Simulation summary

Formula & Symmetry & Case & Functional & Remark & Result & measured \\
\hline
NaMgNdHg & F$\bar{4}$3m, No. 216 & +2% strain along the [001] axis, no transverse cell relaxation & DFT (r2SCAN) & not the ground state & density of states within about 0.2 eV of the Fermi level 1.845 states/eV per atom; mean Fermi velocity 1.728 10⁵ m/s; spin polarisation near the Fermi level 49.07 %; largest spin moment on one atom 3.297 μB; energy relative to the unstrained cell 0.507 meV/atom; uniaxial stress, positive in tension 0.545 GPa & - \\
Ta3As5 & Pmmm & at 8 GPa & DFT (r2SCAN) & - & density of states within about 0.2 eV of the Fermi level 0.495 states/eV per atom & - \\
cubic perovskite SrTaO$_3$ & Pm$\bar{3}$m, No. 221 & - & rev-vdW-DF2 & doubtful & density of states within about 0.2 eV of the Fermi level 0.227 states/eV per atom & - \\
NbSn2S5Se & P3m1 & - & PBE+D3(BJ) & - & density of states within about 0.2 eV of the Fermi level 0.288 states/eV per atom & - \\
Ni$_2$H & R$\bar{3}$m, No. 166 & - & LAK & - & density of states within about 0.2 eV of the Fermi level 1.188 states/eV per atom; mean Fermi velocity 2.339 10⁵ m/s; spin polarisation near the Fermi level -76.49 %; largest spin moment on one atom 0.584 μB & - \\
KYAl2Sb2 & Pmm2 & at 3 GPa & DFT (LDA) & doubtful & density of states within about 0.2 eV of the Fermi level 0.326 states/eV per atom & - \\
BiRuO3 & R3c & +0.75% uniaxial strain along [0001] & WC & - & density of states within about 0.2 eV of the Fermi level 0.707 states/eV per atom & - \\
MnN & Fm$\bar{3}$m, No. 225 & - & AM05 & - & density of states within about 0.2 eV of the Fermi level 0.609 states/eV per atom; mean Fermi velocity 5.049 10⁵ m/s; spin polarisation near the Fermi level -15.23 %; largest spin moment on one atom 2.545 μB; energy relative to the zinc blende structure 112.5 meV/atom & MnN (theta-MnN, tetragonally distorted NaCl type, I4/mmm): ordered moment 3.3 μB (for Mn, 300 K, neutron powder diffraction) \\